crystal, space group, system, lab value, theory, remark, result
beta-GaS, #194, -, smallest direct gap 3.05 eV, PBE0@PBE, -, calculated smallest direct gap 3.411 eV
TaNb3AsP3, #8, "(010) facet, d_slab = 8.4 Å", -, DFT (r2SCAN), doubtful: it includes the strain energy of another functional's geometry, surface energy 2.70 J/m2